First-principles data

Experimentally, unstrained Cd2As3I (C2/c) has a volume of 26.35 Å³/atom (diffraction).
Task: estimate the DFT-PBEsol result for Cd2As3I in C2/c (+1.5% biaxial strain in the (001) plane).
Answer: cell volume per atom 26.7 Å³ per atom

Q: What does RPBE give for LaBiGa2O6 in I-42m?
A: The theoretical Eg is 2.48 eV.

Task: estimate the DFT-PBEsol result for ordered Ta0.5Nb0.5P in Imm2 (+0.5% biaxial strain in the (001) plane).
Answer: strain-induced change in total energy 0.836 meV per atom and mean biaxial stress (tension positive) 1.836 GPa

Task: estimate the rigid-ion Morse (force field) result for MgZnO2 in Cm (Cm order).
Answer: cell volume per atom 11.8 Å³ per atom

Q: What does PW91 give for AgCu2Ga in F-43m?
A: The near-Fermi-level density of states (DOS, window half-width ≈ 0.2 eV) is 0.268 states/eV per atom and the mean carrier speed at the Fermi energy is 12.08 10⁵ m/s.

Q: What does DFT-PBEsol give for Li6CdIn5 in P3m1?
A: The cell volume per atom is 18.9 Å³ per atom.

Task: estimate the DFT-PBE result for ZrTiN2O in Cc (-1% biaxial strain in the (001) plane).
Answer: longest O–neighbour distance in the first coordination sphere 2.221 Å and perpendicular strain ε⊥ along the (001) normal 1.000 %

Task: estimate the r²SCAN+D4 result for CuGaSiO4 in Cc (+1% biaxial strain in the (001) plane, other dimensions held).
Answer: strain-induced change in total energy 1.765 meV per atom and mean biaxial stress (tension positive) 2.444 GPa

Task: estimate the PET-OMat-S (machine-learned potential) result for AgCrTe2 in P-3m1.
Answer: bulk modulus B0 57 GPa

Q: What does DFT-PBEsol give for ZrGe in Cmcm?
A: The near-Fermi-level density of states (DOS, window half-width ≈ 0.2 eV) is 0.359 states/eV per atom.

Task: estimate the DFT-r2SCAN result for LuSc2N3 in Immm (+2.4% uniaxial strain along [001], other dimensions held).
Answer: min. optical phonon freq. at Γ (imag. as negative) 161.7 cm-1

Task: estimate the DFT-PBEsol result for Ba2TiSnO6 in Fm-3m.
Answer: theoretical density 6.715 g/cc, mean nearest-neighbor separation 2.160 Å, lattice constant a 8.100 Å and average distance from the Ba site to its 12 nearest neighbors 2.864 Å

Q: What does DFT-PBEsol give for CoFePd3Ni3 in P-4m2?
A: The net magnetization is 1.00 μ_B/atom.

Task: estimate the DFT-PBE result for CoCrGe2 in P2_1.
Answer: formation energy from the elements -0.06 eV atom⁻¹

Q: What does WC give for MoCoAl10 in R-3 (+1.6% biaxial strain in the (0001) plane)?
A: The near-Fermi-level density of states (DOS, window half-width ≈ 0.4 eV) is 0.471 states/eV per atom.

Task: estimate the DFT-PBEsol result for WCoSi in P3_112.
Answer: near-Fermi-level density of states (DOS, window half-width ≈ 0.2 eV) 0.779 states/eV per atom